{"formula": "SrPd2GeP", "sg": "I4mm", "xc": "MACE-MPA-0 (machine-learned potential)", "remark": "without LO-TO splitting", "top zone-centre optical mode [cm⁻¹]": 208}
{"formula": "ordered Mg0.75Hg0.25O", "sg": "P4/mmm", "xc": "SevenNet-l3i5 (machine-learned potential)", "remark": "without LO-TO splitting", "top zone-centre optical mode [cm⁻¹]": 545}
{"formula": "LiH", "sg": "R3m", "case": "-3% biaxial strain in the (0001) plane", "xc": "r2SCAN+D4", "remark": "without LO-TO splitting", "top zone-centre optical mode [cm⁻¹]": 1217, "measured": "unstrained LiH (Fm-3m): highest zone-centre phonon = 590.4 cm⁻¹ (zone-centre TO phonon)"}
{"formula": "BiTeF", "sg": "P63mc", "xc": "r2SCAN+D3(BJ)-ATM", "remark": "without LO-TO splitting", "top zone-centre optical mode [cm⁻¹]": 216}